Crystal	Symmetry	System	Functional	Remark	Result	lab value
SrSc2TiO6	R3	-	rigid-ion Morse (force field)	-	elastic tensor component C44 70.33 GPa; Poisson's ratio (Voigt–Reuss–Hill average) 0.301; longitudinal sound velocity vl (polycrystalline) 7.735 km s⁻¹; polycrystalline transverse sound velocity 4.126 km s⁻¹; elastic Debye temperature θD 590.9 K	-
NaPb	P4/mmm	-	r2SCAN meta-GGA	-	near-Fermi-level density of states (DOS, window half-width ≈ 0.2 eV) 0.432 states/eV per atom	-
HfSe2	P2_1/c	+1% equibiaxial strain in (100)	r2SCAN meta-GGA	-	elastic strain energy 2.290 meV/atom; average in-plane stress (σxx + σyy)/2 (tensile > 0) 1.567 GPa	-
WSTe	-	two-dimensional structure	HSE06 hybrid DFT	-	computed minimum vertical band gap 2.199 eV	-
InGaN2	R3m	-	DFT (PBE)	-	minimum optical phonon frequency ω_min at the Γ point (imaginary modes negative) 96.05 1/cm	-
Sr2RuTiO6	P4/mmm	at 8 GPa	vdW-DF-cx	-	near-Fermi-level density of states (DOS, window half-width ≈ 0.2 eV) 0.357 states/eV per atom	-
Hg3AsSe4I	-	two-dimensional structure, under an in-plane biaxial strain of +1%	HSE06@PBE	doubtful	ionization potential 6.3 eV	-
Ni3Cu3Sn2	Amm2	+3.6% equibiaxial strain in (001)	DFT (PBE)	-	near-Fermi-level density of states (DOS, window half-width ≈ 0.2 eV) 0.539 states/eV per atom	-
RuSe2	P63/mmc	-	r2SCAN+D3(BJ)-ATM	-	near-Fermi-level density of states (DOS, window half-width ≈ 0.2 eV) 0.851 states/eV per atom; VRH shear modulus G 19.87 GPa; Hill-averaged Young's modulus 52.60 GPa; energy difference ΔE vs. the pyrite-type (Pa-3) polymorph 373.2 meV/atom; Poisson's ratio (Voigt–Reuss–Hill average) 0.324	-
K3Sb	P6_3/mmc	-	CHGNet 0.3.0+D3(BJ) (machine-learned potential)	-	volume per atom 41 A^3/atom	volume 42.02 Å³/atom (diffraction)
LaYNi2O6	P4/mmm	-	TPSS	-	near-Fermi-level density of states (DOS, window half-width ≈ 0.2 eV) 0.230 states/eV per atom	-
TaMoSe4	-	two-dimensional structure	DFT (PBE)	-	unit cell dimension a 3.406 Å; lattice constant b 5.908 Å; avg. NN distance rNN 2.570 Å; height difference Δz between the highest and lowest atoms 3.353 Å	-
AgBr	F-43m	+1% equibiaxial strain in (001)	HSE06@PBE	-	computed band gap 2.4 eV	unstrained AgBr (Fm-3m): band gap 2.68 eV (indirect)
CaF2-type PtAl2	-	-	RPBE	-	minimum optical phonon frequency ω_min at the Γ point (imaginary modes negative) 224.9 1/cm	-
SnGe	P3m1	+1.2% biaxial strain in the (0001) plane	GFN1-xTB (tight binding)	-	volume per atom 29 A^3/atom	-
W3VGeSi7	Cm	-	r2SCAN meta-GGA	-	volume per atom 13 A^3/atom	-
NbWRu2O8	P2/m	-	PET-OMat-S (machine-learned potential)	doubtful: it relaxed to a cell whose proportions differ from the given one's by over 8%; without LO-TO splitting	highest-frequency Γ mode without LO–TO splitting 726 1/cm	-
ZrSnO4	P2/c	-	CHGNet 0.3.0 (machine-learned potential)	-	volume per atom 15 A^3/atom	-
AlGaMgO4	R3m	+1.2% equibiaxial strain in (11-20)	DFT (PBEsol)	-	unit cell dimension a 3.165 Å; cell length c 25.62 Å; mass density 4.198 g/cc; avg. NN distance rNN 1.932 Å; shortest O–neighbor distance in the first coordination shell 1.816 Å; longest O–X distance (X = first-shell neighbor) 2.085 Å	-
ZnGa2	Fm-3m	-	rev-vdW-DF2	-	formation energy per atom 0.0 eV atom⁻¹	-
AsNbO4	Pnna	-	r2SCAN meta-GGA	doubtful	directional harmonic mean hole mass ⟨1/mh*⟩⁻¹ 3.158 m₀	-
Na3Ag2F5	Immm	under uniaxial strain of +1% in the [001] direction	DFT (PBE)	-	longest Na–X distance (X = first-shell neighbor) 2.434 Å; mean lateral strain ε_lat -0.371 %	-
Al6N5P	P3m1	+1% biaxial strain in the (0001) plane	r2SCAN meta-GGA	-	near-Fermi-level density of states (DOS, window half-width ≈ 0.4 eV) 0.034 states/eV per atom; elastic strain energy 2.463 meV/atom; average in-plane stress (σxx + σyy)/2 (tensile > 0) 3.429 GPa	-
Pt3Zn3As2	Pmm2	-	DFT (PBEsol)	-	near-Fermi-level density of states (DOS, window half-width ≈ 0.2 eV) 0.432 states/eV per atom	-
MoCo	P4/mmm	-	r2SCAN meta-GGA	-	average Fermi velocity 6.045 10⁵ m/s	-
Mg2Pt3O8	R-3m	+3% equibiaxial strain in (10-10)	DFT (PBEsol)	-	elastic strain energy 15.04 meV/atom; average in-plane stress (σxx + σyy)/2 (tensile > 0) 6.932 GPa	-
Ge2SSe	-	two-dimensional structure	DFT (PBE)	-	ionization potential 4.2 eV	-
GaBP2	P3m1	-	r2SCAN+D3(BJ)	doubtful: it includes the strain energy of another functional's geometry	formation energy per atom -0.2 eV atom⁻¹	-
Co2HfPt2	I4/mmm	-	MACE-MPA-0 (machine-learned potential)	-	minimum optical phonon frequency ω_min at the Γ point (imaginary modes negative) 82.40 1/cm	-
Y2O3	Pbcn	in the unit cell of In2O3	HSE06@PBE	-	computed minimum vertical band gap 6.321 eV	unstrained Y2O3 (Ia-3): band gap 5.6 eV (approximate)
HfSiC2	P3m1	-	PW91	doubtful	electron effective mass 0.68 m₀	-
Li6TeO6	R-3	-	DFT (PBE)	doubtful	cell length c 13.66 Å; average nearest-neighbor distance at the 6-coordinate Te site 1.957 Å	a = 7.92, c = 6.964 Å (diffraction)